Calculated properties

When MgZn2O3 (alloy, P63mc) is measured, the band gap is 3.99 eV (film, optical transmission). At the HSE06@PBE level, a neutral O vacancy (site 6 of 6) in MgZn2O3 in P3m1, #156 (36 atoms per supercell) shows a calculated widest DOS gap near the Fermi level E_F of 2.613 eV and a calculated gap between the highest occupied and lowest unoccupied levels of 2.613 eV.

In experiments on undoped SrO (Fm-3m), the band gap is 5.7 eV. At the DFT-PBE level, a neutral O vacancy in rock-salt SrO in Fm-3m (32-atom cell) shows a calculated widest DOS gap near the Fermi level E_F of 2.430 eV and a calculated gap between the highest occupied and lowest unoccupied levels of 0.267 eV.

At the DFT-PBEsol level, Cd substituting for Zn in cubic perovskite RbZnF3 in Pm-3m (1 in 8) shows a calculated widest DOS gap near the Fermi level E_F of 3.440 eV and a calculated gap between the highest occupied and lowest unoccupied levels of 3.440 eV.

At the r2SCAN+D3(BJ) level, a neutral In vacancy (4-fold site) in a sheet of ZnIn2S4 (28-atom cell) shows a calculated widest DOS gap near the Fermi level E_F of 2.208 eV and a calculated gap between the highest occupied and lowest unoccupied levels of 0.000 eV.

Experiment gives BC2N (phase not stated) a band gap of 2.0 eV. At the DFT-PBEsol level, BC2N in Pmm2 shows a calculated widest DOS gap near the Fermi level E_F of 1.540 eV and a calculated gap between the highest occupied and lowest unoccupied levels of 1.540 eV.

According to DFT-PBE, Cs4I3Br in Im-3m, #229 has a calculated widest DOS gap near the Fermi level E_F of 3.760 eV and a calculated gap between the highest occupied and lowest unoccupied levels of 3.760 eV.

According to DFT (r2SCAN), a neutral Al vacancy (next to 3 C and 2 O) in Al2CO in P-6m2 (32-atom cell) has a calculated widest DOS gap near the Fermi level E_F of 1.004 eV and a calculated gap between the highest occupied and lowest unoccupied levels of 0.000 eV.

Experimentally, Al0.5In0.5N (alloy, wurtzite, P63mc) has an optical gap of 2.56 eV (film, sputtered on sapphire, degenerate n-type 10^20-10^21 cm-3, Burstein-Moss shifted). According to DFT (LDA), C incorporated on the N sublattice (next to 4 Al) in InAlN2 in P3m1, #156 (dopant: C, 6.25%) has a calculated widest DOS gap near the Fermi level E_F of 0.522 eV and a calculated gap between the highest occupied and lowest unoccupied levels of 0.000 eV.

Experimentally, HfO2 (monoclinic, P21/c) has a band gap of 5.8 eV. According to hybrid DFT (HSE06), HfO2 in Pbca, #61 has a calculated widest DOS gap near the Fermi level E_F of 5.592 eV and a calculated gap between the highest occupied and lowest unoccupied levels of 5.592 eV.

According to SCAN, a neutral Si-on-P antisite (site 3 of 3) in a sheet of SiP (36-atom cell) has a calculated widest DOS gap near the Fermi level E_F of 0.894 eV and a calculated gap between the highest occupied and lowest unoccupied levels of 0.789 eV.

When undoped SiC (6H, P63mc) is measured, the band gap is 3.02 eV (298 K). At the DFT (r2SCAN) level, In incorporated on the Si sublattice (site 2 of 3) in SiC in Imm2, #44 (site fraction 1/15) shows a calculated widest DOS gap near the Fermi level E_F of 0.415 eV and a calculated gap between the highest occupied and lowest unoccupied levels of 0.000 eV.

At the hybrid DFT (HSE06) level, a neutral O interstitial in Pb2HfTiO6 in P4mm (30-atom cell) shows a calculated widest DOS gap near the Fermi level E_F of 3.740 eV and a calculated gap between the highest occupied and lowest unoccupied levels of 3.740 eV.

Experimentally, Si0.5Ge0.5 (alloy, amorphous) has an optical gap of 1.45 eV (film, hydrogenated a-Si,Ge:H, about 50 at.% Ge, glow discharge, Tauc plot). At the DFT (LDA) level, SiGe in Cm, #8 shows a calculated widest DOS gap near the Fermi level E_F of 0.507 eV and a calculated gap between the highest occupied and lowest unoccupied levels of 0.507 eV.

According to PBE0@PBE, LiLu4AlSe8 in F-43m has a calculated widest DOS gap near the Fermi level E_F of 2.153 eV and a calculated gap between the highest occupied and lowest unoccupied levels of 2.153 eV.

At the PBE0 level, Cd3Zn3TeS2Se3 in P31m, #157 shows a calculated widest DOS gap near the Fermi level E_F of 2.681 eV and a calculated gap between the highest occupied and lowest unoccupied levels of 2.681 eV.

Experiment gives undoped InS (β, orthorhombic, Pnnm) a band gap of 2.07 eV (indirect). According to PBE+D3(BJ), neutral interstitial F in InS in R3m, #160 (28 atoms per supercell) has a calculated widest DOS gap near the Fermi level E_F of 0.809 eV and a calculated gap between the highest occupied and lowest unoccupied levels of 0.000 eV.

At the hybrid DFT (HSE06) level, ScBiO2S in P-6m2, #187 shows a calculated widest DOS gap near the Fermi level E_F of 2.524 eV and a calculated gap between the highest occupied and lowest unoccupied levels of 2.524 eV.

As measured, Cd5SeTe4 (alloy, F-43m) has a band gap of 1.43 eV (photoluminescence). At the DFT (LDA) level, Cd5SeTe4 in Cm, #8 shows a calculated widest DOS gap near the Fermi level E_F of 0.219 eV and a calculated gap between the highest occupied and lowest unoccupied levels of 0.219 eV.

According to vdW-DF-cx, YScAlN3 in P3m1, #156 has a calculated widest DOS gap near the Fermi level E_F of 0.312 eV and a calculated gap between the highest occupied and lowest unoccupied levels of 0.312 eV.

At the HSEsol level, Sc3AlN4 in P4/mmm shows a calculated widest DOS gap near the Fermi level E_F of 1.019 eV and a calculated gap between the highest occupied and lowest unoccupied levels of 1.019 eV.

At the DFT (LDA) level, a 2D sheet of Bi3Sb3Se4Te5 shows a calculated widest DOS gap near the Fermi level E_F of 0.651 eV and a calculated gap between the highest occupied and lowest unoccupied levels of 0.651 eV.

At the DFT-PBEsol level, Au incorporated on the Pb sublattice (site 2 of 4) in Mg2Pb4S5Se in P3m1, #156 (site fraction 1/12) shows a calculated widest DOS gap near the Fermi level E_F of 0.633 eV and a calculated gap between the highest occupied and lowest unoccupied levels of 0.000 eV.

According to HSE06@PBE, Si3Ge3N8 in Pm, #6 has a calculated widest DOS gap near the Fermi level E_F of 4.551 eV and a calculated gap between the highest occupied and lowest unoccupied levels of 4.551 eV.

At the RPBE level, Nb incorporated on the Zr sublattice (4-fold site) in Zr3Ge3N8 in R-3m, #166 (dopant: Nb, 8.33%) shows a calculated widest DOS gap near the Fermi level E_F of 1.208 eV and a calculated gap between the highest occupied and lowest unoccupied levels of 0.000 eV.